Computed values

Compound	Space group	Theory	Atomic volume [Å³ per atom]	observed
smithsonite (ZnCO3)	R-3c	r2SCAN	9	volume = 9.39 Å³/atom (diffraction)
Ga2 Ge2 Lu1	I4/mmm, no. 139	r2SCAN	20	-
Hg4 Pb1 Se2 Te3	I-4m2, no. 119	LDA	32	-
TiMo2SiC4	P3m1	LAK	12	-